Calculated properties

trigonal PbGeCSi (P3m1), Sb substituting for Ge, 11.1% Sb
functional: GGA-PBEsol
N(E) within ~0.4 eV of EF: 0.186 states/eV per atom

orthorhombic ordered Cd₀.₇₅Zn₀.₂₅O (Pmmm)
functional: r²SCAN
E_form: -1.28 eV/atom

monoclinic TiSi₂O₆ (C2)
functional: r²SCAN
V/N: 14.3 Å3/atom

tetragonal FeCo₂Ni (P4/mmm), Al substituting for Fe, 25% Al
functional: LDA
N(E) within ~0.4 eV of EF: 1.186 states/eV per atom
degree of spin polarisation around EF: -26.58 %
total spin magnetic moment of the cell: 19.82 μB
largest on-site spin moment: 2.381 μB

trigonal Au₂Ge₂Te₅(112̄0) (P3̄m1), 4.2 Å film
functional: GGA-PBE
⟨dNN⟩: 2.716 Å
slab thickness d between the centres of the outermost atoms: 2.400 Å
minimum interatomic distance: 2.695 Å

Ga3AsN2 (Cmc21), (110) surface, 10.3 Å film
functional: r2SCAN+rVV10
remark: doubtful: it includes the strain energy of another functional's geometry
surface energy per unit area: 1.12 J m⁻²

monoclinic Ni₇PtGeSi₃ (Pm)
functional: PET-OMat-S (machine-learned potential)
incompressibility: 167 GPa

GaAl4P5 (R3m), (11-20) surface, 5.8 Å film
functional: PBE+D4
remark: doubtful: it includes the strain energy of another functional's geometry
surface energy per unit area: 1.21 J m⁻²

monoclinic Li₄NiPdAs₄ (C2/m)
functional: PET-OMat-S (machine-learned potential)
V/N: 17.7 Å3/atom

tetragonal Si₅C₃Ge₂ (I4̄m2)
functional: GGA-PBEsol
N(E) within ~0.4 eV of EF: 0.217 states/eV per atom

trigonal Al₃As₂Sb(112̄0) (P3m1), 4.1 Å film
functional: GGA-PBE
electron affinity: 3.57 eV

triclinic HfTiSiGe (P1), neutral Ge-site vacancy (next to 3 Hf, 2 Si and 4 Ti), 32-atom cell, from the pure elements
functional: SevenNet-l3i5 (machine-learned potential)
formation energy E_f: 1.86 eV

triclinic Sn₃GeS₆Se₂ (P1)
functional: r2SCAN+D3(BJ)
remark: doubtful
hole effective mass (harmonic mean over directions): 0.705 m_e

Pb4S3Se (R-3m), (11-20) surface, 4.2 Å film
functional: GGA-PBEsol
VBM depth below vacuum: 4.83 eV

CaGaGe (P63/mmc)
functional: GGA-PBEsol
unit cell dimension a: 4.221 Å
lattice constant c: 16.87 Å
experimental value: a = 4.225, c = 17.315 Å (diffraction)

CeCu2SiGe (I4mm)
functional: GGA-PBEsol
net magnetic moment μ: 0.05 μB per atom

CdCl2-type NiCl₂, 2D slab, 2 layers
functional: rev-vdW-DF2
electron affinity: 5.75 eV

rhombohedral ordered Si₀.₅Ge₀.₂₅Sn₀.₂₅(112̄0) (R3m), 4.1 Å film, hydrogen-capped
functional: LDA
VBM depth below vacuum: 5.10 eV

β-tin Si (I41/amd)
functional: r²SCAN
N(E) within ~0.4 eV of EF: 0.371 states/eV per atom

monoclinic Ga₆P₃Sb₂As (C2)
functional: HSE06@PBE
calculated minimum vertical band gap: 1.054 eV

BaSrHfZrO6 (Cm)
functional: HSE06@PBE
calculated E_gap: 5.55 eV

tetragonal PbO (P4/nmm), 2D slab, 4 layers
functional: LDA
electron affinity: 3.02 eV

orthorhombic ordered Mg₀.₅Zn₀.₅O (Pmc2₁)
functional: r2SCAN+rVV10
E_form: -2.28 eV/atom

rhombohedral NaAgClBr (R3m), neutral antisite Na on the Ag sublattice, 28-atom cell, from the pure elements
functional: GGA-PBEsol
formation energy E_f: -2.73 eV

trigonal CaZrO₃(112̄0) (P3m1), 3.5 Å film
functional: HSE06@PBE
calculated E_gap: 5.20 eV

rock-salt HfN (Fm-3m)
functional: WC
incompressibility: 287 GPa
experimental value: bulk modulus 260 GPa

InBi, (110) film, about 10 Å thick, with P for the outermost Bi
functional: GGA-PBE
VBM depth below vacuum: 4.70 eV

rhombohedral Co₃IrSi₄ (R3), Sb substituting for Si (next to 6 Co, 1 Ir and 6 Si), 1 in 16
functional: optB88-vdW+U
calculated gap between the highest occupied and lowest unoccupied levels: 0.000 eV

rhombohedral Ca₂F₃Cl (R3m)
functional: GGA-PBE
polycrystalline shear modulus in the Voigt-Reuss-Hill approximation: 21.35 GPa
modulus of elasticity (Hill average): 55.19 GPa
c11: 90.41 GPa
c12: 32.84 GPa
c13: 27.89 GPa

trigonal ordered Mg₀.₅Cd₀.₅S(112̄0) (P3m1), 6.1 Å film
functional: GGA-PBE
remark: doubtful: it includes the strain energy of another functional's geometry
surface energy per unit area: 0.47 J m⁻²

rhombohedral In₂Al₂PSb₃ (R3m), Si substituting for P, 1 in 4
functional: r²SCAN
N(E) within ~0.4 eV of EF: 0.141 states/eV per atom

monoclinic AgIn(100) (C2/m), 14.3 Å film
functional: optB88-vdW
N(E) within ~0.2 eV of EF: 0.324 states/eV per atom